Simulation summary

Crystal	Symmetry	Method	Result	lab value
MgCu2-type GdAl2 (110)	-	r²SCAN	work function 3.96 eV	-
Ta2O2(Se2O5)(SeO3)2 (100)	Pc	r2SCAN+rVV10	surface energy 0.68 J/m2	-
Ag2SbTe	P-6m2	r2SCAN+rVV10	spin polarisation of the current, negative for the minority spin 0.00 %; root-mean-square Fermi velocity 9.55 10⁵ m/s; lowest plasma frequency of any direction 6.24 eV; resistivity times mean free path 11.1 10⁻¹⁶ Ω m²; resistivity times mean free path, along the best axis 9.3 10⁻¹⁶ Ω m²; resistivity times mean free path, along the worst axis 12.3 10⁻¹⁶ Ω m²	-
Mg5Cd2In5	C2/m	r²SCAN	plasma energy in r2SCAN 6.86 eV; resistivity at 300 K of a square wire 8 nm wide in r2SCAN 25.3 μΩ cm; phonon-limited resistivity at 77 K by Ziman's formula in r2SCAN 2.95 μΩ cm; Drude lifetime of the electrons at 300 K in r2SCAN 7.4 fs; rise of the phonon-limited resistivity with temperature at 300 K in r2SCAN 0.345 % per K; ratio of the highest to the lowest resistivity by direction 1.28	-
cadmium germanium phosphide chalcopyrite	-	HSE06+D3	calculated least direct gap 1.95 eV; density 4.74 g/cm³; energy above competing phases -30 meV/atom	band gap = 1.72 eV, density = 4.48 g/cm³ (chalcopyrite)
A15 Ta3Au (111)	-	r²SCAN	surface energy 2.41 J/m2	-
orthorhombic perovskite cadmium hafnate	-	r²SCAN	lattice thermal conductivity along a at 300 K by the Boltzmann equation in r2SCAN 3.55 W/(m K); lattice thermal conductivity along b at 300 K by the Boltzmann equation in r2SCAN 3.73 W/(m K); lattice thermal conductivity along c at 300 K by the Boltzmann equation in r2SCAN 3.59 W/(m K); free path beyond which half of the heat is carried at 300 K by the Boltzmann equation in r2SCAN 10.0 nm; mean lattice thermal conductivity with one isotope of each element at 300 K by the Boltzmann equation in r2SCAN 3.65 W/(m K); share of the heat-carrying phonons' scattering that is by four-phonon collisions at 300 K by the Boltzmann equation in r2SCAN 21.1 %	-
NiTiTeO6	P-31c	r2SCAN+U	bulk modulus 150 GPa	-